Computed values

r2SCAN shifted to the HSE06 gap predicts that ZnCa2AsP in P21/m, no. 11 has a refractive index at 589 nm (at 17° from a) of 3.38, a refractive index at 589 nm (at 20° from c) of 3.56 and a refractive index at 589 nm (along b) of 3.81.

r2SCAN+rVV10 shifted to the HSE06 gap predicts that HfRb2TeS2 in Cmcm, no. 63 has a refractive index at 589 nm (along a) of 2.24, a refractive index at 589 nm (along b) of 2.46 and a refractive index at 589 nm (along c) of 2.49.

r2SCAN+rVV10 shifted to the HSE06 gap predicts that C10H13NO2S in P-1, no. 2 has a refractive index at 589 nm (at 37° from a) of 1.60, a refractive index at 589 nm (at 43° from c) of 1.77 and a refractive index at 589 nm (at 52° from b) of 1.85.

r2SCAN+rVV10 shifted to the HSE06 gap gives NbBaTl2Cl8 in P2/m, no. 10 a refractive index at 589 nm (at 30° from a) of 1.91, a refractive index at 589 nm (along b) of 2.00 and a refractive index at 589 nm (at 46° from c) of 2.12.

r2SCAN+rVV10 shifted to the HSE06 gap gives PaTm2Tl2Se6 in C2/m, no. 12 a refractive index at 589 nm (nearly perpendicular to the ab plane) of 2.54, a refractive index at 589 nm (at 3° from a) of 2.62 and a refractive index at 589 nm (along b) of 2.65.

r2SCAN+U shifted to the HSE06 gap gives Mn2CaO4 in Fddd, no. 70 a refractive index at 589 nm (along a) of 2.15, a refractive index at 589 nm (along b) of 2.24 and a refractive index at 589 nm (along c) of 1.88. Experiment gives Mn2CaO4 (marokite, Pbcm) a refractive index of 2.07 (at 589 nm, least principal value).

r2SCAN+rVV10 shifted to the HSE06 gap gives C6H7NO3 in P21/m, no. 11 a refractive index at 589 nm (along b) of 1.50, a refractive index at 589 nm (at 27° from a) of 1.78 and a refractive index at 589 nm (at 25° from c) of 1.87.

r2SCAN shifted to the HSE06 gap predicts that CaCO3 in P321, no. 150 has a refractive index at 589 nm (across c) of 1.68 and a refractive index at 589 nm (along c) of 1.51. Experiment gives CaCO3 (R-3c) a refractive index of 1.486 (at 590 nm, along c). Experiment gives CaCO3 (calcite, R-3c) a refractive index of 1.68 (at 431 nm, in the basal plane).